Task: estimate the PBE0-1/3 result for ordered In₀.₅Ga₀.₅P₀.₅Sb₀.₅ (P222₁).
Answer: calculated min. direct gap 1.541 eV

Q: What does SCAN0 give for FeAsSe (P2₁/c)?
A: The calculated min. direct gap is 2.115 eV.
Experiment gives it a band gap of 0.6 eV (Arrhenius slope of resistivity).

Task: estimate the HSE06 hybrid DFT result for MnFe₅Co₆ (Cmmm).
Answer: calculated bandgap 0.00 eV

Task: estimate the r2SCAN+rVV10 result for C₆H₁₄F₂N₂O₁₀Sn₂ (P-1) (P = 3 GPa).
Answer: longest O bond length in the first coordination shell 1.270 Å and relative volume change -8.877 %